When a two-dimensional crystal of H$_{2}$FeO$_{2}$ (isotropic in-plane strain of +0.5%) is calculated with r2SCAN+rVV10, the largest atomic spin magnetic moment is 3.677 μ_B.

When Zr$_{2}$PbBaO$_{6}$ in Pmm2 is calculated with r2SCAN, the computed energy gap is 4.03 eV.

When Hf3CN2 in P6322 (+2.4% biaxial strain in the (0001) plane, other dimensions held) is calculated with PET-MAD-S 1.6 (machine-learned potential), the ΔE vs. the undeformed cell is 23.28 meV per atom and the average of the two in-plane principal stresses (tension taken as positive) is 12.41 GPa.

We ran PET-OMat-S (machine-learned potential) on FeMnSc$_{2}$O$_{6}$ in Fm$\bar{3}$m and found that its softest optical mode frequency at q = 0 (negative if unstable) is -367.6 cm⁻¹.

When ScBAl$_{2}$N$_{4}$ in P3m1 is calculated with PBE, the computed minimum direct band gap is 2.066 eV.

When ScInO3 in R3c (+2% biaxial strain in the (0001) plane) is calculated with PBEsol, the average volume per atom is 12.4 Å3/atom.

We ran PBE on InAgPCl in P3m1 and found that its a is 4.211 angstrom, its cell parameter along the c axis is 7.085 angstrom, its crystallographic density D$_{x}$ is 4.412 g/cm^3, its ⟨d$_{NN}$⟩ is 2.497 angstrom, its shortest center-to-vertex distance in the Cl coordination polyhedron is 2.646 angstrom and its longest Cl–X distance (X = first-shell neighbor) is 2.774 angstrom.

We ran PET-OMat-S+D3(BJ) (machine-learned potential) on ScCu3Se3 in R-3 and found that its average volume per atom is 17.7 Å3/atom.

We ran PBE on Ni$_{3}$CoZr$_{4}$Si$_{4}$ in Pm (at the lattice parameters of Ti$_{4}$CoNi$_{3}$Si$_{4}$) and found that its near-Fermi-level density of states (DOS, window half-width ≈ 0.4 eV) is 0.514 states/eV per atom.

We ran PBEsol on In4PAs2Sb in Pmm2 (+2.4% biaxial strain in the (001) plane, other dimensions held) and found that its ΔE vs. the undeformed cell is 11.61 meV per atom and its average of the two in-plane principal stresses (tension taken as positive) is 2.552 GPa.

We ran PBE on Ni$_{5}$Pd$_{3}$Si$_{8}$ in Pm ((010) biaxial strain, ε = -3%) and found that its near-Fermi-level density of states (DOS, window half-width ≈ 0.4 eV) is 0.282 states/eV per atom, its ΔE vs. the undeformed cell is 13.26 meV per atom and its average of the two in-plane principal stresses (tension taken as positive) is -5.099 GPa.

We ran rev-vdW-DF2 on 4H-SiC in P6$_{3}$mc and found that its E$_{f}$ is -0.29 eV per atom. In the lab, SiC (P63mc) shows a formation enthalpy of -66.6 kJ/mol (4H).

When cubic SrZrO3 in Pm-3m (at 5 GPa) is calculated with PET-OMat-S (machine-learned potential), the average volume per atom is 14.1 Å3/atom. Experimentally, SrZrO3 (Pnma) at ambient pressure has a volume of 13.79 Å³/atom (diffraction).

When ordered Ge$_{0.5}$Sn$_{0.5}$O$_{2}$ in Cmmm is calculated with HSE06, the computed energy gap is 2.81 eV.

When SbTe in P6$_{3}$/mmc is calculated with PBE+D2, the average volume per atom is 37.5 Å3/atom.

We ran PBEsol on Sn$_{3}$ZnO$_{4}$ in Pmm2 (remark: doubtful: it includes the strain energy of another functional's geometry) and found that its E$_{f}$ is -1.28 eV per atom.

When BiPbO$_{3}$ in Pm$\bar{3}$m is calculated with SevenNet-l3i5 (machine-learned potential), the average volume per atom is 16.7 Å3/atom.

When AlGaAsP in Pmm2 is calculated with r2SCAN+rVV10, the harmonic average of the effective mass of holes over crystal directions is 0.246 m₀.

When BaPb3 in Pm-3m (on the lattice of CaPb3) is calculated with PBEsol (remark: without LO-TO splitting), the top zone-centre optical mode is 133 cm⁻¹.

We ran PBEsol on NiRu$_{3}$ in Immm (P = 1.5 GPa) and found that its a is 2.746 angstrom, its unit-cell parameter b is 4.237 angstrom, its cell parameter along the c axis is 8.767 angstrom, its crystallographic density D$_{x}$ is 11.79 g/cm^3, its ⟨d$_{NN}$⟩ is 2.434 angstrom and its shortest center-to-vertex distance in the Ni coordination polyhedron is 2.404 angstrom.

When NaRb3H4 in C2 is calculated with HSE06@PBE, the computed energy gap is 3.83 eV.

We ran PBE+D3(BJ) on TaBiSe$_{4}$ in Cm ((100) biaxial strain, ε = -1%) and found that its near-Fermi-level density of states (DOS, window half-width ≈ 0.2 eV) is 0.329 states/eV per atom, its ΔE vs. the undeformed cell is 2.036 meV per atom and its average of the two in-plane principal stresses (tension taken as positive) is -1.155 GPa.

We ran PBEsol on CoTiCa$_{2}$O$_{6}$ in P4/mmm and found that its average volume per atom is 10.6 Å3/atom.

When 1T-SnSe2 in P-3m1 (+1% biaxial strain in the (0001) plane) is calculated with MACE-MPA-0+D3(BJ) (machine-learned potential), the ΔE vs. the undeformed cell is 1.822 meV per atom and the average of the two in-plane principal stresses (tension taken as positive) is 1.110 GPa.

We ran GLLB-SC on CsTlBr3 in Fm-3m and found that its harmonic average of the effective mass of holes over crystal directions is 0.574 m₀.

We ran PBE on HfSi$_{2}$N$_{4}$ in Pm and found that its crystallographic density D$_{x}$ is 5.568 g/cm^3, its ⟨d$_{NN}$⟩ is 1.798 angstrom, its a is 7.854 angstrom, its unit-cell parameter b is 3.084 angstrom, its cell parameter along the c axis is 7.868 angstrom and its β angle of the conventional unit cell is 114.5 °.

When V$_{2}$CaO$_{6}$ in C2/m (-0.5% [001] uniaxial strain) is calculated with PBEsol (remark: doubtful), the a is 10.34 angstrom. When V2CaO6 (C2/m) is measured, a = 10.063, b = 3.674, c = 7.04 Å (powder, synchrotron X-ray diffraction, on the paper's own axes).

When Nb2V2CN3 in Cm is calculated with PBE, the a is 10.11 angstrom, the unit-cell parameter b is 3.057 angstrom, the cell parameter along the c axis is 5.291 angstrom, the crystallographic density D$_{x}$ is 7.054 g/cm^3, the ⟨d$_{NN}$⟩ is 2.056 angstrom and the β angle of the conventional unit cell is 100.4 °.

When a two-dimensional crystal of NbS$_{2}$ is calculated with AM05, the E$_{f}$ is -1.11 eV per atom.

When In$_{2}$As$_{4}$N$_{3}$Sb$_{3}$ in P3m1 is calculated with r2SCAN+SOC (remark: doubtful: it includes the strain energy of another functional's geometry), the E$_{f}$ is 0.45 eV per atom.

When AlYO$_{3}$ in Cm is calculated with r2SCAN, the average volume per atom is 12.3 Å3/atom. Experimentally, AlYO3 (P63/mmc) has a volume of 12.34 Å³/atom (diffraction).

When ordered Ta$_{0.25}$Nb$_{0.75}$O$_{2}$ in Pmmm is calculated with r2SCAN, the average volume per atom is 11.8 Å3/atom.